Simulation summary

InAlN2 (R3m), -1.6% uniaxial strain along [0001]; GGA-PBE; electron effective mass: 0.12 m_e
wurtzite InP (P63mc, No. 186); GFN1-xTB (tight binding) (remark: without LO-TO splitting); highest zone-center phonon: 336 cm-1 [measured: InP (zinc blende, F-43m): highest zone-centre phonon 302 cm⁻¹ (confocal micro-Raman)]
cubic perovskite KNiF3 (Pm-3m, No. 221); PBEsol+U (remark: not the ground state; without LO-TO splitting); highest zone-center phonon: 465 cm-1 [measured: highest zone-centre phonon 446 cm⁻¹ (cubic perovskite, infrared-active stretching mode, infrared spectroscopy)]
MgZn2O3 (Cm, No. 8), +3.6% (100) biaxial strain; DFT-LDA; electron effective mass: 0.22 m_e
C54 TiSi2 (Fddd, No. 70); PET-OMat-S (machine-learned potential); formation energy: -0.55 eV/atom [measured: formation enthalpy -170.9 kJ/mol (powder, high-temperature calorimetry)]
Nb4CN3 (Cmm2); BLYP; density of states within about 0.4 eV of the Fermi level: 0.339 states/eV per atom
Ca2FeAlO5 (Ima2, No. 46); PBE+U; lattice constant a: 14.47 Å; lattice constant b: 5.668 Å; lattice constant c: 5.408 Å [measured: a = 5.58 Å (brownmillerite, on the paper's own axes)]
Zr3TeSe3S2 (R3, No. 146); PET-OMAD-S (machine-learned potential); bulk modulus: 26 GPa
Au3In4Sn (P4mm, No. 99), same cell size and shape as Cu3In4Sn; PBE+D3(BJ); mean distance to the nearest neighbour: 2.899 Å; mean distance from the Au site to its first shell of neighbours: 3.012 Å
Ta7TiC8 (Pmmm, No. 47), +0.8% (001) biaxial strain; PET-OMat-S (machine-learned potential); energy relative to the unstrained cell: 2.577 meV/atom; mean in-plane stress, positive in tension: 4.590 GPa
beta-GaS; HSE06@PBE; calculated smallest direct gap: 2.438 eV [measured: smallest direct gap 2.79 eV (powder, diffuse reflectance)]
HfCoNi2Si4 (Pm), at 20 GPa; WC; calculated band gap: 0.00 eV